{"compound": "W3CrN4", "space_group": "C2/m, #12", "system": "10 GPa", "method": "HSE06 hybrid DFT", "calculated bandgap energy [eV]": 0.00}
{"compound": "B4NP2As", "space_group": "Amm2", "system": "at 8 GPa", "method": "AM05", "calculated bandgap energy [eV]": 0.00}
{"compound": "Ba3Sn2", "space_group": "P43212", "system": "-0.5% uniaxial strain along [001]", "method": "PBE0@PBE", "remark": "doubtful: the k-points may have missed a band edge, or a crossing of bands", "calculated bandgap energy [eV]": 1.45}
{"compound": "In4P2AsSb", "space_group": "R3m", "method": "r²SCAN+SOC", "calculated bandgap energy [eV]": 0.00}
{"compound": "rock-salt HgTe", "space_group": "Fm-3m", "measured": "HgTe (phase not stated): band gap 0.0 eV (zero-gap material)", "method": "HSE03", "calculated bandgap energy [eV]": 0.00}
{"compound": "Ca3ReH7", "space_group": "P63/mmc, #194", "method": "WC", "calculated bandgap energy [eV]": 1.34}
{"compound": "BaSr3Pb4", "space_group": "Cm, #8", "method": "DFT-LDA", "calculated bandgap energy [eV]": 0.00}
{"compound": "HfZr2S6", "space_group": "P-3m1, #164", "system": "(0001) biaxial strain, ε = -4.5%", "method": "DFT-LDA", "calculated bandgap energy [eV]": 0.00}
{"compound": "Ti2BSn", "space_group": "P63/mmc, #194", "method": "rSCAN", "calculated bandgap energy [eV]": 0.00}
{"compound": "W4MoN5", "space_group": "P-6m2, #187", "system": "(0001) biaxial strain, ε = +2%", "method": "DFT (PBE)", "calculated bandgap energy [eV]": 0.00}
{"compound": "SrBaHf2O6", "space_group": "P4/mmm, #123", "method": "PBE0@PBE", "calculated bandgap energy [eV]": 6.10}
{"compound": "SrAg4PbO4", "space_group": "C2, #5", "system": "(010) biaxial strain, ε = +3%", "method": "DFT-LDA", "calculated bandgap energy [eV]": 1.78}
{"compound": "MgZnSe2", "space_group": "R3m, #160", "system": "4.5 GPa", "method": "PBEsol+D3(BJ)", "calculated bandgap energy [eV]": 1.93}
{"compound": "InB2P3", "space_group": "R3, #146", "method": "HSE06@PBE", "calculated bandgap energy [eV]": 1.18}
{"compound": "molybdenum trisulfide", "system": "two-dimensional (2D) nanosheet", "method": "HSE06 hybrid DFT", "calculated bandgap energy [eV]": 1.05}
{"compound": "copper gallium oxide", "space_group": "Cmc21, #36", "system": "(010) biaxial strain, ε = +4.5%", "measured": "unstrained CuGaO2 (delafossite): optical gap 3.6 eV (direct absorption edge)", "method": "r²SCAN+rVV10", "calculated bandgap energy [eV]": 0.00}
{"compound": "silicon carbide", "space_group": "R-3m, #166", "measured": "SiC (4H polytype, P63mc): band gap 3.26 eV", "method": "DFT (PBE)", "calculated bandgap energy [eV]": 0.34}
{"compound": "Pb2ZrSnSe6", "space_group": "Cm", "method": "DFT (PBEsol)", "calculated bandgap energy [eV]": 0.61}
{"compound": "SnSi5Ge6", "space_group": "Pm, #6", "method": "DFT (PBE)", "calculated bandgap energy [eV]": 0.25}
{"compound": "WMoSiN", "space_group": "Pmm2, #25", "method": "DFT-LDA", "calculated bandgap energy [eV]": 0.00}
{"compound": "PbGeSi4N8", "space_group": "I-4, #82", "method": "GFN1-xTB (tight binding)", "calculated bandgap energy [eV]": 2.22}
{"compound": "InAlSb2", "space_group": "P3m1, #156", "method": "HSE06 hybrid DFT", "calculated bandgap energy [eV]": 0.75}
{"compound": "2H-WTe2", "space_group": "P63/mmc", "measured": "WTe2 (1T', 6-layer polytype): band gap 0.06 eV (quantum spin Hall monolayer on bilayer graphene/6H-SiC, ARPES)", "method": "LDA (VWN)", "calculated bandgap energy [eV]": 0.76}
{"compound": "marcasite iron disulfide", "method": "GW (G₀W₀@PBEsol)", "remark": "doubtful: the step to a band edge, which was taken from another method's bands, may not hold here", "calculated bandgap energy [eV]": 0.69}
{"compound": "Ga2Al2Se3S", "space_group": "P3m1", "system": "at 3 GPa", "method": "HSE06@PBE", "calculated bandgap energy [eV]": 1.41}
{"compound": "Mo2Se3Te", "space_group": "P-3m1, #164", "measured": "Mo2Se3Te (alloy, P63/mmc): optical gap 1.42 eV (1 layer, photoluminescence peak)", "method": "PBE+D3(BJ)", "calculated bandgap energy [eV]": 0.26}
{"compound": "LuScSi2O7", "space_group": "C2", "method": "DFT (PBE)", "calculated bandgap energy [eV]": 4.76}
{"compound": "AgCuIn", "space_group": "I4mm, #107", "system": "under uniaxial strain of +1% in the [001] direction, other dimensions fixed", "method": "r2SCAN meta-GGA", "calculated bandgap energy [eV]": 0.00}
{"compound": "Fe2PtPd3Ni6", "space_group": "Pmm2, #25", "method": "SCAN", "calculated bandgap energy [eV]": 0.00}
{"compound": "LaBi3O8", "space_group": "Cm, #8", "system": "(100) biaxial strain, ε = +1.5%", "method": "DFT (PBEsol)", "calculated bandgap energy [eV]": 0.83}
{"compound": "L12 NiAu3", "space_group": "Pm-3m", "system": "+3% uniaxial strain along [110], other dimensions held", "method": "RPBE", "calculated bandgap energy [eV]": 0.00}
{"compound": "ZrSn2PtTe8", "space_group": "C2/m, #12", "method": "HSEsol", "calculated bandgap energy [eV]": 0.00}